Simulation summary

When ZnSiS<sub>3</sub> (P4<sub>2</sub>/mnm) (temperature: 300) is calculated with r²SCAN, the c-axis lattice thermal conductivity at 300 K from the Boltzmann transport equation with r2SCAN is 7.56 W/m·K.
When NbVO<sub>3</sub>F (Cc) is calculated with Meep, on r2SCAN+U with the gap of HSE06, the ER of the wire-grid polarizer (WGP) at 193 nm is 33.2 dB and the wire grid polarizer transmission (193 nm) is 29 %.
We ran HSE on anti-bixbyite Be<sub>3</sub>P<sub>2</sub> and found that its total magnetic moment per atom is 0.0 μB/atom.
We ran r²SCAN on RuOsP<sub>8</sub> (P-31c) and found that its heat of formation is -0.3 eV per atom.
When Bi<sub>2</sub>S<sub>3</sub> (R-3m) is calculated with HSE, the theoretical band-gap energy is 1.3 eV. Experimentally, Bi2S3 (orthorhombic, Pnma) has a band gap of 1.3 eV.
When Sm<sub>3</sub>BiO<sub>3</sub> (P4<sub>2</sub>/mnm) is calculated with HSE (remark: 4f levels left out), the theoretical E<sub>g</sub> (direct) is 0.84 eV.
We ran r²SCAN on PbRe<sub>4</sub>O<sub>12</sub> (Im-3m) and found that its line resistivity at 8 nm linewidth and 300 K (square cross-section, r2SCAN) is 14.2 μΩ·cm.
When GaAl<sub>2</sub>As<sub>3</sub> (P6<sub>3</sub>mc) is calculated with r2SCAN+rVV10, the total magnetic moment per atom is 0.0 μB/atom.
When T′-phase La<sub>2</sub>CuO<sub>4</sub> is calculated with r2SCAN+U, the K<sub>0</sub> is 138 GPa. When La2CuO4 (orthorhombic, Cmce) is measured, the bulk modulus is 135 GPa (powder, neutron diffraction).
When Ca2Sb2O7 (Imma) is calculated with HSE, the total magnetic moment per atom is 0.0 μB/atom.
We ran r²SCAN on KNa<sub>4</sub>Ca<sub>4</sub>(AsO<sub>4</sub>)<sub>4</sub>F (I4/m) and found that its theoretical density is 3.57 g/cm³, its formation energy with respect to competing phases is 16 meV per atom and its cohesive energy of the solid is 4.70 eV per atom.
We ran r2SCAN+rVV10 on ScTe<sub>3</sub> (Cmcm) and found that its shear modulus is 22 GPa and its Young's modulus of elasticity is 58 GPa.
We ran r²SCAN on BiNb<sub>3</sub>S<sub>6</sub> (P6<sub>3</sub>22) and found that its mean atomic volume is 21 Å³ per atom.
When InGa<sub>3</sub>O<sub>6</sub> (Cm) is calculated with r²SCAN, the theoretical density is 5.97 g/cm³, the formation energy with respect to competing phases is 96 meV per atom and the cohesive energy of the solid is 4.73 eV per atom.
When Mg<sub>2</sub>InTaO<sub>6</sub> (R3) (temperature: 300) is calculated with Boltzmann equation in PET-MAD, on a structure that the potential relaxed and DFT didn't, the MLIP-BTE fraction of phonon thermal conductivity arising from intermode tunneling at 300 K is 3.59 %, the MLIP-BTE ratio of four-phonon to total scattering for heat-conducting modes at T = 300 K is 3.3 %, the thermal-conductivity-weighted median phonon mean free path at 300 K from the BTE with a machine-learning interatomic potential is 53.0 nm, the phonon thermal conductivity along a at 300 K from the BTE with MLIP force constants is 8.26 W/m·K, the lattice thermal conductivity along the b axis at 300 K from the Boltzmann transport equation with a machine-learning potential is 8.26 W/m·K and the c-axis lattice thermal conductivity at 300 K from the Boltzmann transport equation with a machine-learned potential is 9.67 W/m·K.
When LiPtSbS3 (P212121) is calculated with HSE06, on the structure from r2SCAN+rVV10, the high-frequency dielectric constant (HSE06) is 8.82.
We ran Boltzmann equation in the hybrid HSE06 on Ir<sub>2</sub>S<sub>3</sub> (Pbcn) (temperature: 300) and found that its Tr(κ<sub>ph</sub>)/3 at 300 K at the HSE06 level is 40.7 W/m·K, its lowest directional lattice thermal conductivity at 300 K from the Boltzmann transport equation with HSE06 is 32.79 W/m·K, its max-to-min anisotropy ratio of the phonon thermal conductivity at 300 K from HSE06 BTE calculations is 1.41, its average phonon linewidth-to-frequency ratio at 300 K from the Boltzmann transport equation with HSE06 is 0.21 % and its wave-like tunneling fraction of κ<sub>L</sub> at 300 K from the Boltzmann transport equation with HSE06 is 0.28 %.
We ran r²SCAN on Sc<sub>3</sub>Hf<sub>3</sub>Os<sub>4</sub>Ir<sub>2</sub> (P-3m1) and found that its lowest principal value of ρ<sub>e</sub>-ph at 300 K from the r2SCAN functional is 2.45 μΩ·cm, its ρ<sub>max</sub>/ρ<sub>min</sub> over crystal directions in r2SCAN is 1.01, its r2SCAN electron-phonon resistivity at 77 K in the Ziman approximation is 0.40 μΩ·cm, its r2SCAN phonon-limited TCR at 300 K is 0.363 % per K, its τ<sub>Drude</sub>(300 K) is 85.3 fs and its intraband plasma energy at the r2SCAN level is 4.83 eV.
We ran r2SCAN+U, Reuss's bound at 300 K on delafossite CuScO<sub>2</sub> (R-3m) and found that its K<sub>R</sub> (300 K, r2SCAN+U) is 137.9 GPa.
We ran HSE on CuSi<sub>2</sub>N<sub>3</sub> (Cmc2<sub>1</sub>) and found that its theoretical band-gap energy is 3.4 eV.
We ran r²SCAN on Na<sub>2</sub>SnNb<sub>3</sub>O<sub>9</sub> (C2/c) (ISPIN = 1) and found that its heat of formation is -2.5 eV per atom.
We ran r²SCAN on Zn6Ge5SiAs12 (C2) and found that its total magnetic moment per atom is 0.0 μB/atom.
We ran r²SCAN on RuVO<sub>4</sub> (Pc) and found that its total magnetic moment per atom is 0.0 μB/atom.
We ran phonons at Γ and the response to a field (r2SCAN+rVV10) on Na<sub>2</sub>AuAs (Cmcm) (temperature: 600, bands: hse06, carriers: electrons, doping: 19) and found that its ε<sub>s</sub> (AMSET input) is 20.8 and its effective polar-optical-phonon (POP) energy is 21 meV.
We ran r2SCAN+rVV10 on Mg<sub>3</sub>Te<sub>2</sub>I<sub>2</sub> (Pmn2<sub>1</sub>) and found that its ε(0) is 7.
When Sc3P2Te (P63/mmc) is calculated with r2SCAN+rVV10, the mean atomic volume is 21 Å³ per atom.
When BaMn<sub>2</sub>As<sub>2</sub> (I4/mmm) is calculated with r²SCAN, the mean atomic volume is 23 Å³ per atom.
We ran r²SCAN on MnFeB<sub>6</sub> (Cm) and found that its K<sub>0</sub> is 259 GPa.
When RhSbAs (P21/c) is calculated with r²SCAN, the theoretical density is 8.41 g/cm³, the formation energy with respect to competing phases is -24 meV per atom and the cohesive energy of the solid is 4.18 eV per atom. When it is measured, the density is 8.55 g/cm³ (arsenopyrite, 298 K).
We ran r²SCAN on MgPtSn (P6<sub>3</sub>mc) and found that its width of the photon-energy range with indefinite permittivity is 0.00 eV, its chroma C* is 3, its CIELAB lightness is 75, its a* is 1, its b* is 2 and its smallest principal value of ħω_p is 6.49 eV.
When Lu<sub>2</sub>MgTiO<sub>6</sub> (P2<sub>1</sub>/c) is calculated with r²SCAN, the total magnetic moment per atom is 0.0 μB/atom.
When KCu4Sb2 (R-3m) is calculated with r2SCAN+rVV10, the heat of formation is -0.2 eV per atom.